First-principles data

tetragonal Sr3Sc2O5S (P4/mmm)
functional: PBEsol
elastic constant C33: 108.3 GPa
elastic constant C44: 9.41 GPa
Poisson's ratio (Hill average): 0.364

rhombohedral PbMgS2 (R-3m)
functional: HSE06
lattice constant a: 3.925 Å
lattice constant c: 19.74 Å
density: 5.591 g/cm³
mean distance to the nearest neighbour: 2.735 Å

hexagonal ZrCuSn (P63mc), (0001) biaxial strain, ε = +0.5%
functional: r²SCAN
density of states within about 0.2 eV of the Fermi level: 0.336 states/eV per atom
energy relative to the unstrained cell: 0.627 meV/atom
mean in-plane stress, positive in tension: 1.160 GPa

trigonal WSn2SSe5 (P3m1)
functional: r2SCAN+rVV10
formation energy: -0.36 eV per atom

orthorhombic TiHf3B4 (Pmm2)
functional: HSEsol+SOC
volume: 12.1 Å³ per atom

CuIn3P2Se2 (P-4m2)
functional: PBEsol
remark: without LO-TO splitting
highest zone-center phonon: 322 cm⁻¹

wurtzite GaP (P63mc), -2.25% biaxial strain in the (11-20) plane
functional: PBEsol
volume: 19.4 Å³ per atom
experiment: unstrained GaP (F-43m): volume = 20.24 Å³/atom (diffraction)

tetragonal Mg2NbPd3 (P4/mmm), (100) biaxial strain, ε = +2%
functional: N12
volume: 16.1 Å³ per atom

hexagonal MoVP (P-62m)
functional: MGGAC
density of states within about 0.2 eV of the Fermi level: 0.696 states/eV per atom

TiCuAl6 (Cmmm)
functional: PET-OMAD-S (machine-learned potential)
remark: without LO-TO splitting
highest zone-center phonon: 348 cm⁻¹

hexagonal Ba2Al3Ge (P-6m2)
functional: SevenNet-0 (machine-learned potential)
volume: 30.4 Å³ per atom

cubic MgZrIrRh (F-43m)
functional: PBEsol
density of states within about 0.2 eV of the Fermi level: 0.247 states/eV per atom
mean Fermi velocity: 4.244 10⁵ m/s
shear modulus (Hill average): 68.79 GPa
Young's modulus (Hill average): 183.0 GPa
elastic constant C11: 239.6 GPa
elastic constant C12: 149.3 GPa

triclinic La4LuSc3O12 (P-1)
functional: HSE06
highest zone-centre vibration of the computed cell: 666.5 cm⁻¹
energy of mixing from LaLuO3 and LaScO3 in the Pnma structure: 7.159 meV/atom

tetragonal Mg2HgZnTe4 (I-42m)
functional: PBEsol+U
hole mass (harmonic mean over directions): 0.235 m_e

monoclinic Sr4GeTeI2 (P2/m), +1.5% uniaxial strain parallel to [100]
functional: HSE06
volume: 39.5 Å³ per atom

SnV2O6 (C2/c)
functional: PBEsol
volume: 11.2 Å³ per atom